{"formula": "AlInN6Sc4", "sg": "C2/m, no. 12", "xc": "DFT-PBE", "volume [Å^3/atom]": 11.3}
{"formula": "NbO4Sn", "sg": "P-4m2, no. 115", "xc": "DFT-PBEsol", "volume [Å^3/atom]": 10.7}
{"formula": "gallium niobate (GaNbO4)", "sg": "C2/m, no. 12", "xc": "DFT-PBEsol", "volume [Å^3/atom]": 12.4, "measured": "GaNbO4 (C2): volume 12.59 Å³/atom (diffraction)"}
{"formula": "NaNO2", "sg": "Imm2", "xc": "DFT-PBE", "volume [Å^3/atom]": 14.0, "measured": "volume 13.92 Å³/atom (diffraction)"}
{"formula": "BaHfO6PbSr", "sg": "F-43m, no. 216", "xc": "optB88-vdW", "volume [Å^3/atom]": 15.3}
{"formula": "AsPSnZn", "sg": "Cc, no. 9", "xc": "r²SCAN+D3(BJ)", "volume [Å^3/atom]": 23.5}
{"formula": "ordered ZrGe0.5Si0.5O4", "sg": "Imm2, no. 44", "xc": "DFT (LDA)", "volume [Å^3/atom]": 10.4}
{"formula": "β-GaInO3", "xc": "DFT-PBE", "volume [Å^3/atom]": 12.8, "measured": "GaInO3 (P63/mmc): volume 11.42 Å³/atom (diffraction)"}
{"formula": "LiMgO6Os2", "sg": "R32, no. 155", "xc": "DFT-PBE", "volume [Å^3/atom]": 10.5}
{"formula": "N3NbTaV", "sg": "P-6, no. 174", "xc": "PET-OMat-S (machine-learned potential)", "volume [Å^3/atom]": 10.9}
{"formula": "InS", "sg": "C2/m", "xc": "PET-OMAD-S+D3(BJ) (machine-learned potential)", "volume [Å^3/atom]": 21.2, "measured": "InS (Pnnm): volume 23.29 Å³/atom (diffraction)"}
{"formula": "Ce3O8Zr", "sg": "Pm-3m, no. 221", "xc": "SevenNet-l3i5 (machine-learned potential)", "volume [Å^3/atom]": 13.0}
{"formula": "AsBaPPd2", "sg": "Cm, no. 8", "xc": "PET-OMAD-S (machine-learned potential)", "volume [Å^3/atom]": 20.6}
{"formula": "Cd6SSe4Te", "sg": "Cm, no. 8", "xc": "PET-MAD-S 1.6 (machine-learned potential)", "volume [Å^3/atom]": 29.2}
{"formula": "CSi9", "sg": "Imm2, no. 44", "xc": "MACE-MPA-0 (machine-learned potential)", "volume [Å^3/atom]": 18.2}
{"formula": "Sn4S5Te2Se", "sg": "Cm", "xc": "DFT-PBEsol", "volume [Å^3/atom]": 25.9}
{"formula": "CGe2Si2Sn", "sg": "Imm2, no. 44", "xc": "PET-MAD-S 1.6 (machine-learned potential)", "volume [Å^3/atom]": 19.0}
{"formula": "S4TaW", "sg": "Cm, no. 8", "xc": "PBE+D3(BJ)", "volume [Å^3/atom]": 17.9}
{"formula": "ordered In0.5Ga0.5AlO3", "sg": "Cm, no. 8", "xc": "revPBE", "volume [Å^3/atom]": 11.4}
{"formula": "CdZn4S3Te2", "sg": "R3m", "xc": "PBE+D3(BJ)", "volume [Å^3/atom]": 24.2}
{"formula": "InO6Sc2Y", "sg": "R3, no. 146", "xc": "DFT (LDA)", "volume [Å^3/atom]": 12.2}
{"formula": "C3GeSiSn3", "sg": "P3m1, no. 156", "xc": "DFT (LDA)", "volume [Å^3/atom]": 16.6}
{"formula": "BCoNi", "sg": "Ima2, no. 46", "xc": "SevenNet-l3i5 (machine-learned potential)", "volume [Å^3/atom]": 8.7}
{"formula": "ferroelectric orthorhombic hafnium oxide", "xc": "DFT-PBEsol", "volume [Å^3/atom]": 11.0, "measured": "HfO2 (P21/c): volume 11.53 Å³/atom (diffraction)"}
{"formula": "ordered ZnSe0.5S0.5", "sg": "P3m1, no. 156", "xc": "DFT-PBEsol", "volume [Å^3/atom]": 20.8}
{"formula": "HfGeO4", "sg": "P2/c", "xc": "DFT-PBEsol", "volume [Å^3/atom]": 12.1, "measured": "HfGeO4 (I41/a): volume 10.34 Å³/atom (diffraction)"}
{"formula": "ordered PbTe0.5S0.5", "sg": "P4/mmm, no. 123", "xc": "DFT-PBE", "volume [Å^3/atom]": 31.6}
{"formula": "ZnSnO3", "sg": "C2/m", "xc": "DFT-PBE", "volume [Å^3/atom]": 12.8}
{"formula": "O3PdSr2", "sg": "Immm, no. 71", "xc": "DFT-PBE", "volume [Å^3/atom]": 15.5, "measured": "volume 15.05 Å³/atom (diffraction)"}
{"formula": "tribarium silicate (Ba3SiO5)", "sg": "I4/mcm, no. 140", "xc": "rigid-ion Morse (force field)", "volume [Å^3/atom]": 17.0, "measured": "volume 16.62 Å³/atom (diffraction)"}
{"formula": "CdSO4", "sg": "Cmcm", "xc": "DFT-PBEsol", "volume [Å^3/atom]": 12.2, "measured": "CdSO4 (Pmn21): volume 12.12 Å³/atom (diffraction)"}
{"formula": "PtRh", "sg": "P4/mmm, no. 123", "xc": "DFT-PBEsol", "volume [Å^3/atom]": 14.3}